First-principles data

Fe2AsCl, sheet, -1.6% uniaxial strain along a shortest lattice vector / PBE / net magnetic moment 1.16 μB per atom
ZrAs in P6_3/mmc, No. 194, starting from the wurtzite structure / PET-OMat-S (machine-learned potential) / volume 25.0 Å³ per atom
IrRuSi2 in Pmn2_1, No. 31 / PBE / density 10.48 g/cm³ / mean distance to the nearest neighbour 2.443 Å / lattice constant a 2.997 Å / lattice constant b 5.744 Å / lattice constant c 6.433 Å / mean distance from the Ru site to its 10 nearest neighbours 2.667 Å
tetragonal RbTaO3 / MACE-MPA-0 (machine-learned potential) / volume 13.8 Å³ per atom [lab value: RbTaO3 (C2/m): volume = 16.53 Å³/atom (diffraction)]
RuCoPdSi6 in I4mm, +2.4% biaxial strain in the (110) plane / PBE / volume 14.9 Å³ per atom
Ba3ZrTi2O9 in P-3m1, No. 164 / MACE-MPA-0 (machine-learned potential) / elastic constant C44 90.22 GPa
InAl3SbAs3 in R3m, No. 160 / MACE-MPA-0 (machine-learned potential) (remark: without LO-TO splitting) / highest zone-center phonon frequency 340 cm⁻¹
cubic GeTe / PBEsol / theoretical smallest direct gap 0.193 eV
Na3Y3Se5S in Cm, at 2 GPa / r2SCAN (remark: without LO-TO splitting) / highest zone-center phonon frequency 252 cm⁻¹
AlB2N3 in Cmcm, No. 63 / SevenNet-0 (machine-learned potential) (remark: doubtful: it includes the strain energy of another functional's geometry) / formation energy -0.97 eV per atom
MnNiF4 in Cmmm, No. 65, lattice fixed to that of FeNiF4 / PBEsol / net magnetic moment 1.15 μB per atom
In2GaAlS6 in R3, R3 order with 62% unlike pairs / PET-OMAD-S (machine-learned potential) / volume 19.7 Å³ per atom
RuNi in P4/mmm, No. 123 / PBE / lowest optical phonon at the zone centre (negative if imaginary) 175.4 cm⁻¹
Fe2AsBr in P3m1, No. 156, at 4 GPa / rVV10 / density of states at the Fermi level 0.799 states/eV per atom / mean Fermi velocity 1.235 10⁵ m/s / largest spin moment on one atom 1.914 μB
HfTiC2 in R-3m, No. 166, (0001) biaxial strain, ε∥ = -2.25%, ε⊥ = 0 / LAK / theoretical band gap 0.00 eV
epsilon-AuSn2 / SCAN / theoretical band gap 0.00 eV [lab value: band gap = 0 eV (a metal, no gap)]